Calculated properties

Task: estimate the GFN1-xTB (tight binding) result for trigonal In2AlP3 (space group P3m1, no. 156) (+1.6% uniaxial strain parallel to [0001]).
Answer: volume per atom 24.8 Å3/atom

Task: estimate the PBE result for Rb2O6BrCl (space group Cm) (on the lattice of Cs2O6BrCl).
Answer: electron effective mass m* 1.05 mₑ

Q: What does PBE give for Ag2InAlO4 (space group P-1) (C2/m order)?
A: The volume per atom is 13.3 Å3/atom.

Task: estimate the WC+SOC result for Fe (space group Fm-3m) (remark: doubtful).
Answer: density of states within about 0.2 eV of the Fermi energy 1.599 states/eV per atom and avg. Fermi velocity vF 3.762 10⁵ m/s

Task: estimate the PBE result for trigonal ScInGaN3 (space group P-3m1, no. 164) (remark: doubtful).
Answer: static dielectric constant κ 55.1

Q: What does PET-OMat-S (machine-learned potential) give for tetragonal W7Ru (space group P-4m2, no. 115)?
A: The C44 is 81.70 GPa, the Poisson's ratio (Hill) is 0.327, the aggregate compressional wave velocity VP is 4.876 km/s, the shear sound speed (polycrystalline) is 2.474 km/s and the Debye characteristic temperature from elastic data is 326.5 K.

Q: What does LDA give for monoclinic Co2Ni2SiGe3 (space group Pm, no. 6)?
A: The volume per atom is 12.2 Å3/atom.

Task: estimate the PBEsol result for hexagonal Ge3Si3N8 (space group P-6, no. 174) ((0001) plane strained biaxially by -3%).
Answer: unit-cell parameter a 7.598 angstrom, lattice parameter c 3.038 angstrom, crystallographic density Dx 4.529 g/cc, mean NN distance 1.740 angstrom, shortest Ge–X distance (X in the first shell) 1.798 angstrom and longest Ge–neighbour distance in the first coordination sphere 1.828 angstrom

Q: What does PBEsol give for tetragonal LiCuIn2Se4 (space group I-4, no. 82) ((001) plane strained biaxially by -0.5%)?
A: The directionally averaged hole effective mass (harmonic mean) is 0.206 mₑ, the elastic strain energy is 0.260 meV atom⁻¹ and the average in-plane stress (tensile positive) is -0.253 GPa.

Task: estimate the GLLB-SC result for orthorhombic HfPN3 (space group Amm2, no. 38).
Answer: electron effective mass m* 0.54 mₑ

As measured, GaAl3O6 (alloy, R-3c) has a band gap of 7.88 eV (film, XPS energy-loss onset).
Task: estimate the PBE result for rhombohedral GaAl3O6 (space group R3, no. 146).
Answer: computed bandgap 4.86 eV

In the lab, unstrained ZnO (zinc blende, F-43m) shows a band gap of 3.27 eV.
Q: What does GW (G₀W₀@PBE) give for ZnO (space group F-43m) (-1.5% biaxial strain in the (111) plane)?
A: The computed bandgap is 1.71 eV.

Q: What does r2SCAN give for monoclinic Ag3Zn3Sn2 (space group Pm, no. 6) ((010) plane strained biaxially by -0.5%)?
A: The density of states within about 0.2 eV of the Fermi energy is 0.285 states/eV per atom.

As measured, unstrained TiN (Fm-3m) has a volume of 9.51 Å³/atom (diffraction).
Task: estimate the PET-MAD-S 1.6 (machine-learned potential) result for delta-titanium(III) nitride ((111) plane strained biaxially by +0.8%).
Answer: volume per atom 9.6 Å3/atom

Task: estimate the PBE+D3(BJ) result for trigonal NbMoS2Se2 (space group P3m1, no. 156) ((0001) plane strained biaxially by -1.6%).
Answer: unit-cell parameter a 3.234 angstrom, lattice parameter c 12.38 angstrom, crystallographic density Dx 6.087 g/cc, mean NN distance 2.465 angstrom, shortest Se–X distance (X in the first shell) 2.529 angstrom and longest Se–neighbour distance in the first coordination sphere 2.575 angstrom

Task: estimate the GLLB-SC result for GeBi2Sb2Te7 (space group P3m1).
Answer: directionally averaged hole effective mass (harmonic mean) 0.075 mₑ